Crystal & Space group & Theory & Remark & V/N [Å3/atom] & lab value \\
\hline
fluorite-type PbF$_{2}$ & - & rVV10 & - & 17.8 & volume 17.46 Å³/atom (diffraction) \\
CuFeSe$_{2}$ & P$\bar{4}$2m & MS2 & - & 20.7 & CuFeSe2 (P-42c): volume 21.12 Å³/atom (diffraction) \\
In$_{2}$Te$_{3}$ & Imm2 & optB86b-vdW & - & 36.0 & In2Te3 (F-43m): volume 35.18 Å³/atom (diffraction) \\
Ce$_{7}$Ni$_{3}$ & P6$_{3}$mc & RPBE & - & 25.0 & - \\
argyrodite-type Ag$_{8}$SiS$_{6}$ & Pna2$_{1}$ & r2SCANh & - & 19.9 & volume 19.59 Å³/atom (diffraction) \\
LaCuOTe & P4/nmm & r2SCAN0 & - & 20.5 & - \\
YCrO$_{4}$ & I4$_{1}$/amd & HSE06 & - & 13.1 & volume 13.17 Å³/atom (diffraction) \\
brannerite-type MgV2O6 & C2/m & r2SCAN & - & 11.2 & volume 11.28 Å³/atom (diffraction) \\
BiCdO$_{2}$Cl & P2$_{1}$/m & r2SCANh & - & 18.9 & volume 18.65 Å³/atom (293 K, diffraction) \\
Dy$_{2}$S$_{3}$ & Pnma & optB86b-vdW & - & 21.1 & volume 21.38 Å³/atom (diffraction) \\
NdB$_{4}$ & P4/mbm & revPBE & - & 10.9 & volume 10.56 Å³/atom (diffraction) \\
In$_{4}$Te$_{3}$ & Pnnm & PBEsol & - & 31.1 & volume 31.62 Å³/atom (diffraction) \\
Sr2CuO2Br2 & I4/mmm & r2SCAN+rVV10 & - & 19.4 & volume 19.50 Å³/atom (diffraction) \\
yttrium aluminum garnet (Y$_{3}$Al$_{5}$O$_{12}$) & - & LDA & - & 10.5 & volume 10.77 Å³/atom (293 K, diffraction) \\
diamond (C) & - & r2SCAN & - & 5.6 & volume 5.67 Å³/atom (313 K, diffraction) \\
CsB3O5 & P212121 & optB86b-vdW & - & 13.4 & volume 13.49 Å³/atom (diffraction) \\
Tl$_{2}$CeP$_{2}$S$_{7}$ & P2$_{1}$/c & AM05 & it relaxed far from the starting structure & 26.8 & volume 25.06 Å³/atom (175 K, diffraction) \\
Ca(OH)$_{2}$ & P$\bar{3}$m1 & HSEsol & - & 10.5 & volume 10.96 Å³/atom (diffraction) \\
orthorhombic perovskite LaGaO$_{3}$ & - & vdW-DF-cx & - & 11.8 & volume 11.74 Å³/atom (diffraction) \\
hexagonal ReB$_{2}$ & P6$_{3}$/mmc & r2SCAN+D3 & - & 9.0 & volume 9.08 Å³/atom (diffraction) \\
Na$_{2}$WO$_{4}$ & Fd$\bar{3}$m & rev-vdW-DF2 & - & 13.6 & volume 13.59 Å³/atom (298 K, diffraction) \\
corundum-type Mg$_{4}$Ta$_{2}$O$_{9}$ & P$\bar{3}$c1 & optB88-vdW & - & 10.9 & volume 10.82 Å³/atom (diffraction) \\
UB$_{4}$ & P4/mbm & r2SCAN-L & - & 9.8 & volume 9.97 Å³/atom (diffraction) \\
CsTa₃O₆(SeO₃)₂ & P3̄m1, No. 164 & LDA & - & 14.9 & volume 15.47 Å³/atom (293 K, diffraction) \\